First-principles data

[DFT (LDA)] NiCuAl2 (P4/mmm): softest optical mode frequency at q = 0 (negative if unstable) = 156.0 1/cm
[rev-vdW-DF2] W3S4Se2 (Cm): directionally averaged hole effective mass (harmonic mean) = 0.753 mₑ
[DFT-PBEsol] TiPtSe2Te2, Sb substituting for Te (next to 3 Ti) in a sheet, 1 in 8 (remark: doubtful): workfunction = 4.92 eV
[DFT-PBEsol] zinc-blende silicon carbide, (110) surface, slab thickness 6.2 Å, H-passivated: surface formation energy with respect to the bulk and H2 molecules = -0.032 J/m^2
[SevenNet-l3i5 (machine-learned potential)] aluminum nitride (AlN) (F-43m): average volume per atom = 10.7 Å³/atom; vs expt.: AlN (P63mc): volume = 10.43 Å³/atom (diffraction)
[DFT (r2SCAN)] ZnTe (F-43m), neutral Zn vacancy, 32-atom cell, Zn-rich (remark: doubtful: it includes the strain energy of another functional's geometry): defect formation enthalpy ΔHf = 2.83 eV
[PET-OMAD-S (machine-learned potential)] tungsten trioxide (WO3) (Pm-3m): average volume per atom = 13.8 Å³/atom; vs expt.: WO3 (P21/c): volume = 13.24 Å³/atom (diffraction)
[SevenNet-l3i5 (machine-learned potential)] MnN2V (R-3m), (11-20) surface, 4.3 Å thick film: surface energy = 1.63 J/m^2
[HSE06@PBE] polar orthorhombic hafnium oxide (Pca21), (100) surface, 10.4 Å thick film: EA = 2.42 eV; vs expt.: HfO2 (phase not stated): electron affinity = 2.7 eV
[HSE06@PBE] trirutile magnesium tantalate, (001) surface, 18.5 Å thick film: EA = 4.08 eV
[DFT-PBE] B27-titanium monoboride, (001) surface, 9.1 Å thick film: near-Fermi-level density of states (DOS, window half-width ≈ 0.2 eV) = 0.721 states/eV per atom
[DFT-PBE] C4NbTa3 (P4/mmm), (110) surface, 9.0 Å thick film: workfunction = 3.56 eV